According to GFN1-xTB (tight binding), ordered Si3.5Ge1.5C2 (R3m) (at a pressure of 6 GPa) has a calculated band gap of 0.00 eV.

At the DFT-PBE level, ordered Hf0.25Ti0.75O2 (Cm) ((100)-plane biaxial strain: -1.5%, cell clamped out of plane) shows a mean in-plane stress, positive in tension of -6.240 GPa.

Experimentally, Co4SiY (alloy, P6/mmm) has a saturation moment per atom of 0.4491 μB (5 K, SQUID saturation magnetisation). According to PBE+D2, Co4SiY (P-6m2) has a net magnetic moment of 0.66 μB per atom.

According to DFT-PBE, AlGa2LuO6 (Cm) has a calculated band gap of 2.78 eV.

At the DFT-PBEsol level, ordered Sc0.75Al0.25N (P4/mmm) (-1.2% strain applied along the [110] axis) shows a lattice constant a of 3.097 Å, a lattice constant c of 8.742 Å, a density of 4.316 g/cm³, a mean distance to the nearest neighbour of 2.117 Å, a shortest distance from Sc to its first shell of neighbours of 2.114 Å and a longest distance from Sc to its first shell of neighbours of 2.288 Å.

As measured, Co (Fm-3m) has a saturation moment per atom of 1.7 μB (fcc, approximate value). According to rSCAN, Co (Fm-3m) has a net magnetic moment of 1.86 μB per atom.

At the WC level, MnS4Sr2 (I4/mmm) shows a density of states within about 0.2 eV of the Fermi level of 0.444 states/eV per atom, a spin polarisation near the Fermi level of 38.71 % and a largest spin moment on one atom of 2.892 μB.

At the DFT-PBE level, CdO7Zn6 (C2/m) shows a mean electron effective mass of 0.15 electron masses.